{"formula": "orthorhombic CsNbB2O6", "sg": "#31", "case": "structure relaxed at the r²SCAN level", "xc": "GLLB-SC", "theoretical lowest direct bandgap [eV]": 6.12}
{"formula": "zircon-type ScPO4", "xc": "revPBE", "theoretical E_gap [eV]": 4.45, "experimental value": "optical gap 7.0 eV (single crystal, excitonic)"}